First-principles data

ordered Ga0.5Al0.5N (P3m1), -1.5% (0001) biaxial strain / GGA-PBEsol / lowest optical phonon frequency at Γ (imaginary shown as negative): 82.75 cm⁻¹ / average electronic part of the relative permittivity: 5.124 / n_avg (long-wavelength limit, mean over directions): 2.264 / optical birefringence (extraordinary minus ordinary): 0.055; vs experiment: Ga0.5Al0.5N (alloy, P63mc): electronic permittivity = 4.4 (film, in the basal plane, infrared ellipsometry)